Simulation summary

Ga$_{3}$AlP$_{4}$ (Amm2), under 1.5 GPa pressure by PBEsol -> cell length a 3.830 Å, length of lattice vector b 7.659 Å, c lattice constant 10.82 Å, density 3.766 g/cc, mean NN distance 2.343 Å, shortest P nearest-neighbour distance 2.342 Å
zinc-blende indium phosphide (F$\bar{4}$3m) by r2SCAN -> shear modulus (VRH average) 34.84 GPa, polycrystalline Young's modulus (Hill) 89.15 GPa, C$_{11}$ 97.34 GPa, C$_{12}$ 52.47 GPa, C$_{44}$ 46.79 GPa [experiment: shear modulus = 34 GPa, Young's modulus = 95 GPa (polycrystal), C11 = 102.2 GPa (zinc blende, 300 K), C12 = 57.3 GPa (zinc blende, 300 K), C44 = 46 GPa]